We ran SevenNet-l3i5+D3(BJ) (machine-learned potential) on neutral antisite S on the W sublattice (site 2 of 2) in trigonal W₂Mo₂SSe₇ [P3m1] (36-atom cell, μ_i = μ_i(pure element)) and found that its formation energy is 3.4 eV.

When a neutral Ga monovacancy in orthorhombic ordered Ga₀.₅Al₀.₅N [Pmc2₁] (32-atom cell, μ_i = μ_i(pure element)) is calculated with DFT-r2SCAN (remark: doubtful: it includes the strain energy of another functional's geometry), the formation energy is 7.3 eV.

We ran DFT-PBEsol on the (100) surface plane of orthorhombic TiRuO₄ [Cmmm] (9.7 Å slab) and found that its density of states within about 0.2 eV of the Fermi level is 0.789 states/eV per atom.

When a neutral In monovacancy in 2H-copper indium oxide [P6₃/mmc] (32-atom cell, μ_i = μ_i(pure element)) is calculated with PBE+D3 (remark: doubtful: it includes the strain energy of another functional's geometry), the formation energy is 5.6 eV.

We ran MACE-MPA-0 (machine-learned potential) on Bi replacing Si in tetragonal ordered Ge₀.₈Si₀.₂ [I4̄m2] (1 out of 6) and found that its substitution energy is 0.8 eV.

When cubic perovskite BTO is calculated with DFT-HSE06, the computed band gap is 3.1 eV. In the lab, it shows a band gap of 3.41 eV (thermal gap from high-temperature equilibrium conductivity (above 600 C), conductivity minimum vs PO2).

When FeMoPSb [Pm] is calculated with WC (remark: doubtful: it includes the strain energy of another functional's geometry), the formation energy is -0.2 eV per atom.

We ran PET-OMAD-S+D3(BJ) (machine-learned potential) on monoclinic Si₂GeS₆ [C2] and found that its shear modulus (Hill average) is 15.97 GPa, its Young's modulus (Hill average) is 41.91 GPa, its highest zone-centre vibration of the computed cell is 541.9 cm⁻¹, its energy of mixing from SiS2 and GeS2 in the P3221 structure is -0.863 meV/atom, its Poisson's ratio (Hill average) is 0.312 and its longitudinal speed of sound in a polycrystal is 4.485 km/s.

We ran DFT-PBEsol on the (100) surface plane of monoclinic Fe₂Co₅ [C2/m] (8.1 Å slab) and found that its density of states within about 0.2 eV of the Fermi level is 0.886 states/eV per atom, its spin polarisation near the Fermi level is -64.36 % and its largest spin moment on one atom is 2.788 μB.

We ran DFT-PBEsol on α-lanthanum dicarbide and found that its volume is 16 Å³ per atom. In experiments on it, the volume is 16.95 Å³/atom (diffraction).

When tetragonal HfZrGeSiO₈ [I4̄] is calculated with DFT-PBEsol, the density is 6.896 g/cm³, the mean distance to the nearest neighbour is 1.788 Å, the lattice constant a is 4.791 Å, the lattice constant c is 10.46 Å, the mean distance from Zr to its 8 nearest neighbours is 2.201 Å and the mean distance from Hf to its 8 nearest neighbours is 2.176 Å.

We ran DFT-PBEsol on the (001) surface plane of orthorhombic KNaTe [Pnma] (9.4 Å slab) and found that its electron affinity is 1.7 eV.

When the (11-20) surface of Al2PSb [R3m] (10.3 Å film) is calculated with DFT-PBE, the electron affinity is 4.4 eV.

We ran HSE06@PBE on the (112̄0) surface plane of rhombohedral ZnSiCS [R3m] (9.9 Å slab) and found that its ionization energy is 5.6 eV.

We ran PBE+D3(BJ) on an isolated sheet of monoclinic In₄TeSe₂S [Cm] (N = 2 layers) (remark: doubtful) and found that its ionization energy is 5.3 eV.

When a neutral Sc monovacancy (3-fold site) in hexagonal Sc₂SeTe₂ [P6̄m2] (35-atom cell, μ_i = μ_i(pure element)) is calculated with MACE-MPA-0 (machine-learned potential), the formation energy is 2.4 eV.

When monoclinic Nb₂TiVO₈ [Cm] is calculated with DFT (LDA), the lattice constant a is 12.27 Å, the lattice constant b is 3.851 Å, the lattice constant c is 6.527 Å, the density is 4.651 g/cm³, the mean distance to the nearest neighbour is 1.878 Å and the β of the conventional cell is 107.2 °.

We ran PBE+D3(BJ) on Hf2ZrS4Te2 [C2/m] and found that its volume is 25 Å³ per atom.

We ran HSEsol on an isolated sheet of monoclinic ordered Bi₂S₁.₅Te₁.₅ [Cm] (1L) (remark: doubtful) and found that its ionization energy is 5.8 eV.

When the (112̄0) surface plane of trigonal CdSiCS [P3m1] (5.0 Å slab) is calculated with AM05, the computed band gap is 0.0 eV.

We ran DFT-PBEsol on the (112̄0) surface plane of rhombohedral ordered Cd₀.₅Zn₀.₅O [R3m] (10.1 Å slab) and found that its electron affinity is 5.1 eV.

When a neutral B vacancy in tetragonal Fe2B [I4/mcm] (24-atom cell, B-rich) is calculated with DFT-PBEsol, the formation energy is 1.9 eV.

When rutile germania is calculated with HSE06@PBE, the computed widest gap near the Fermi level is 2.985 eV and the computed gap between filled and empty levels is 2.985 eV. In experiments on it, the band gap is 4.68 eV (rutile, 10 K, optical absorption).

When a neutral N monovacancy (site 1 of 2) in beta-silicon nitride [P6₃/m] (28-atom cell, N-rich growth conditions) is calculated with PBE+D3(BJ) (remark: doubtful: it includes the strain energy of another functional's geometry), the formation energy is 5.9 eV.

When As replacing Ge (5-fold site) in tetragonal LaIrGe₃ [I4mm] (1 out of 15) is calculated with DFT-r2SCAN, the substitution energy is -0.3 eV.

When a sheet of HfTe2 [P-3m1] (1 layer) is calculated with DFT (LDA) (remark: doubtful: it includes the strain energy of another functional's geometry), the formation energy is -0.7 eV per atom.

When the (112̄0) surface plane of rhombohedral ordered Mg₀.₇₅Zn₀.₂₅O [R3̄m] (7.5 Å slab) is calculated with DFT-PBEsol, the ionization energy is 4.7 eV.

We ran PBE+D4 on the (001) surface of Li4NH [I41/a] (7.4 Å film) and found that its surface energy is 0.9 J/m².

When ε-iron monosilicide [P2₁3] is calculated with SCAN, the computed band gap is 0.4 eV. When FeSi (P213) is measured, the band gap is 0.06 eV (cubic, approximate, below 100 K; gap closes at higher temperature).

We ran DFT (LDA) on FeB-type titanium monosilicide (remark: doubtful: it includes the strain energy of another functional's geometry) and found that its formation energy is -0.8 eV per atom. Experiment gives it a formation enthalpy of -39.2 kcal/mol (orthorhombic).

We ran DFT-r2SCAN on Ti substituting for In (site 2 of 2) in In3GaP4 [Amm2] (1 in 12) and found that its net spin moment of the cell is 1 μB and its largest spin moment on one atom is 0.663 μB.

We ran DFT-PBE on the (010) surface plane of orthorhombic SrCaPt₂Cd [Imm2] (8.8 Å slab) and found that its density of states within about 0.2 eV of the Fermi level is 0.458 states/eV per atom.